| Compound | Symmetry | Case | Theory | Remark | Result | expt. |
|---|---|---|---|---|---|---|
| Rh4Ni | I4/m | at 5 GPa | HSE | - | theoretical band gap 0.00 eV | - |
| TeO2 | Fdd2 | - | vdW-DF-cx | - | theoretical smallest direct gap 3.713 eV | TeO2 (alpha-TeO2 (paratellurite), P41212): smallest direct gap = 3.79 eV (powder, diffuse reflectance spectroscopy) |
| rock-salt InN | Fm-3m | -1.5% uniaxial strain along [110] | GFN1-xTB (tight binding) | without LO-TO splitting | highest zone-center phonon frequency 265 cm⁻¹ | InN (F-43m): highest zone-centre phonon = 457 cm⁻¹ (film, Raman scattering) |
| Nb3W | Fm-3m | - | SOGGA | - | bulk modulus 219 GPa | - |
| Al2PAs | R-3m | +2.4% biaxial strain in the (0001) plane, other dimensions held | HSE | - | density of states within about 0.2 eV of the Fermi level 0.262 states/eV per atom; energy relative to the unstrained cell 14.21 meV/atom; mean in-plane stress, positive in tension 5.200 GPa | - |
| Ba2PbF6 | Immm | +1.6% biaxial strain in the (010) plane | optB88-vdW | - | volume 19.1 Å³ per atom | - |
| AlVO4 | F-43m | - | HSE | - | lowest optical phonon at the zone centre (negative if imaginary) 24.62 cm⁻¹ | - |
| L12 MnNi3 | Pm-3m | - | rVV10+SOC | - | density of states within about 0.2 eV of the Fermi level 1.062 states/eV per atom; largest spin moment on one atom 3.111 μB; largest orbital moment on one atom, in size 0.025 μB | ordered moment = 3.2 μB (for Mn, ordered alloy) |
| SnHfSi2O8 | C2/m | - | r²SCAN | without LO-TO splitting | highest zone-center phonon frequency 873 cm⁻¹ | - |
| alpha-V2O5 | Pmmn | -3% biaxial strain in the (100) plane | r²SCAN | - | static dielectric constant 19.5 | unstrained V2O5 (Pmmn): static permittivity = 13.8 |
| Ga5PN2Sb2 | R3m | - | r²SCAN | - | formation energy 0.03 eV per atom | - |
| KIrTe2 | P-3m1 | - | r2SCAN+D3(BJ)-ATM | - | hole mass (harmonic mean over directions) 1.230 m_e | - |
| V4MoAl | P4/mmm | at 6 GPa | GGA-PBEsol | - | volume 13.2 Å³ per atom | - |
| MgV2O6 | C2/m | at 8 GPa | HSE | - | theoretical smallest direct gap 3.936 eV | - |
| Sr2Ca4TeSe4S | C2 | - | r²SCAN | - | static dielectric constant 11.6 | - |
| hexagonal VB2 | - | +3% uniaxial strain along [0001], other dimensions held | MACE-MPA-0 (machine-learned potential) | - | lowest optical phonon at the zone centre (negative if imaginary) 414.6 cm⁻¹ | - |
| Y4SbP2Se | P2/m | on the lattice of Y4AsP2Se | r2SCAN+D3(BJ) | - | density of states within about 0.2 eV of the Fermi level 0.223 states/eV per atom | - |
| YBiO4 | P2/c | - | GGA-PBEsol | doubtful | mean electronic relative permittivity 6.645; long-wavelength refractive index (mean over directions) 2.578 | - |
| Mg4P2O | I4/mmm | - | MACE-MPA-0 (machine-learned potential) | - | shear modulus (Hill average) 48.30 GPa; Young's modulus (Hill average) 122.5 GPa; elastic constant C11 166.1 GPa; elastic constant C12 45.69 GPa; elastic constant C13 50.59 GPa; elastic constant C33 168.4 GPa | - |
| CoNiAl2 | P4/mmm | - | r²SCAN | - | lowest optical phonon at the zone centre (negative if imaginary) 184.1 cm⁻¹ | - |
| ordered MgSe0.5S0.5 | Pmc2_1 | - | PET-OMat-S (machine-learned potential) | - | volume 25.0 Å³ per atom | - |
| IrRhPt10 | C2/m | +4.5% biaxial strain in the (001) plane | r2SCAN+SOC | - | theoretical band gap 0.00 eV | - |
| Sn7Si | R3m | +1.5% biaxial strain in the (11-20) plane, other dimensions held | PET-OMAD-S (machine-learned potential) | - | energy relative to the unstrained cell 4.428 meV/atom; mean in-plane stress, positive in tension 1.409 GPa | - |
| Ag2Bi2S3Se | C2 | - | r²SCAN | - | lowest optical phonon at the zone centre (negative if imaginary) -39.66 cm⁻¹ | - |